First-principles data

compound  symmetry  system  experiment  theory  remark  refractive index  birefringence
cubic disodium tungstate  -  -  refractive index = 1.679 (powder, at 589 nm, grain immersion)  B3LYP  of the electrons alone, at long wavelengths  1.62  0.000
tellurantimony (antimony tritelluride)  -  using the r2SCAN-rVV10 relaxed structure  refractive index = 9 (trigonal)  r²SCAN+rVV10 with independent particles and r²SCAN+rVV10's gap  at long wavelengths  6.49  0.656
rock-salt RbCl  Fm-3m  on the r2SCAN+rVV10 structure  refractive index = 1.549 (at 300 nm)  r²SCAN+rVV10 with independent particles and HSE06's gap, at 589 nm  -  1.56  0.000
lawrencite (FeCl2)  R-3m  on the r2SCAN+D4 structure  refractive index = 1.567 (lawrencite, at 589 nm, hexagonal crystal)  HSE06  on the structure from r²SCAN+D4, of the electrons alone, at long wavelengths  1.83  0.197
zinc-blende CdTe  F-43m  -  refractive index = 2.6 (at 10000 nm)  B3LYP  of the electrons alone, at long wavelengths  2.73  0.000
huebnerite manganese(II) tungstate  -  -  refractive index = 2.22 (huebnerite, at 589 nm), size of the birefringence = 0.13 (hübnerite, single crystal, at 589 nm)  HSE06+D3  D3 may have made this false; of the electrons alone, at long wavelengths  2.18  0.141
α-lithium ferrophosphate  -  at the r2SCAN geometry  refractive index = 1.702 (triphylite, at 589 nm, greatest principal value), size of the birefringence = 0.007 (triphylite, at 589 nm)  HSE06  on the structure from r²SCAN, of the electrons alone, at long wavelengths  1.71  0.0123
Mn4Nb2O9  No. 165  -  -  BLYP  of the electrons alone, at long wavelengths  2.72  0.162
delafossite CuAlO2  R-3m  -  -  r²SCANh  of the electrons alone, at long wavelengths  2.20  0.319
alpha-Bi2O2(SeO3)  -  -  -  r²SCAN+D3  of the electrons alone, at long wavelengths  2.18  0.124
paraelectric antimony sulfide iodide  -  -  SbSI (phase not stated): refractive index = 3.8 (greatest principal value)  B3LYP  it relaxed far from the starting structure; of the electrons alone, at long wavelengths  2.34  1.11
dysprosium gallium garnet (DGG)  -  -  -  PBEsol  of the electrons alone, at long wavelengths  2.05  0.000
zinc-blende ZnS  F-43m  -  refractive index = 2.37 (at 589 nm); ZnS (wurtzite, P63mc): size of the birefringence = 0.004 (single crystal, at 1400 nm)  PBE+D3  of the electrons alone, at long wavelengths  2.43  0.000
danburite (CaSi2B2O8)  -  -  refractive index = 1.633 (danburite, at 589 nm), size of the birefringence = 0.006 (danburite, single crystal, at 589 nm, approximate, yellow natural gem)  PBEsol  of the electrons alone, at long wavelengths  1.69  0.00471
perovskite potassium trifluorozincate  -  -  refractive index = 1.53 (at 589 nm)  revPBE  of the electrons alone, at long wavelengths  1.53  0.000
Ag6Mo10O33  No. 2  -  -  r²SCANh  of the electrons alone, at long wavelengths  2.13  0.151
rock salt potassium fluoride  -  at the r2SCAN geometry  refractive index = 1.352 (cubic)  r²SCAN with independent particles and r²SCAN's gap, at long wavelengths  -  1.42  0.000
rock salt sodium fluoride  -  -  refractive index = 1.327 (villiaumite, at 589 nm)  LDA  of the electrons alone, at long wavelengths  1.39  0.000
wolframite-type MnMoO4  P2/c  -  MnMoO4 (C2/m): refractive index = 2.11 (mean index, strongly birefringent)  HSE06  of the electrons alone, at long wavelengths  2.27  0.218
Sr2InNbO6  No. 14  -  -  HSE06+D3  of the electrons alone, at long wavelengths  2.02  0.00864
wurtzite cadmium(II) sulfide  -  -  refractive index = 2.5 (greenockite), size of the birefringence = 0.014 (single crystal, at 550 nm)  HSE06  of the electrons alone, at long wavelengths  2.26  0.0144
YInO3 (yttrium indium oxide)  No. 185  -  -  r²SCAN0  of the electrons alone, at long wavelengths  1.90  0.0181
corundum-type Mg4Ta2O9  No. 165  -  -  r2SCAN  of the electrons alone, at long wavelengths  1.89  0.0191
orthorhombic germanium monoselenide  -  using the r2SCAN-rVV10 relaxed structure  refractive index = 4.25 (at 589 nm)  r²SCAN+rVV10 with independent particles and r²SCAN+rVV10's gap  at long wavelengths  3.67  0.0905
orthorhombic lead hafnate  No. 55  -  -  r²SCANh  of the electrons alone, at long wavelengths  2.29  0.0385
YVO4  I41/amd  on the r2SCAN structure  refractive index = 2.1 (tetragonal, single crystal, average index), size of the birefringence = 0.2225 (single crystal, at 633 nm, 298 K)  HSE06  on the structure from r²SCAN, of the electrons alone, at long wavelengths  1.94  0.177
scheelite-type europium(II) tungstate  -  -  -  PBEsol+U  of the electrons alone, at long wavelengths, on the crystal relaxed again in that, with a U of 8.8 eV on Eu and 6.2 eV on W  1.99  0.00121
rock salt rubidium bromide  No. 225  -  refractive index = 1.5528 (NaCl structure, at 589 nm, 298 K)  LDA  of the electrons alone, at long wavelengths  1.65  0.000
alpha-niobium dioxide  -  -  -  PBE+D3  of the electrons alone, at long wavelengths  3.62  0.294
BiTaO4 (bismuth tantalate)  No. 52  -  -  HSE06  of the electrons alone, at long wavelengths  2.22  0.0487
MnNb2O6  Pbcn  -  -  PBE+D3  D3 may have made this false; of the electrons alone, at long wavelengths  2.68  0.162
Ca2AlNbO6  P21/c  -  -  revPBE  of the electrons alone, at long wavelengths  2.14  0.0181